DFT results

## ordered Cd₀.₅Zn₀.₅S₀.₅Se₀.₅ in P3m1, -2% biaxial strain in the (0001) plane
GGA-PBEsol results
lattice constant a: 3.935 Å
lattice constant c: 20.49 Å
density: 5.236 g/cm³
mean distance to the nearest neighbour: 2.438 Å
shortest distance from Zn to its first shell of neighbours: 2.321 Å
longest distance from Zn to its first shell of neighbours: 2.429 Å

## rock-salt SrSe in Fm-3m
r²SCAN results
volume: 30.9 Å³/atom
experiment: volume 30.23 Å³/atom (diffraction)

## HfSiC2 in P3m1
r²SCAN results
theoretical band gap: 1.53 eV

## hexagonal close-packed Sn, at 1.5 GPa
WC results
volume: 25.6 Å³/atom
experiment: Sn (I41/amd) at ambient pressure: volume 27.06 Å³/atom (298 K, diffraction)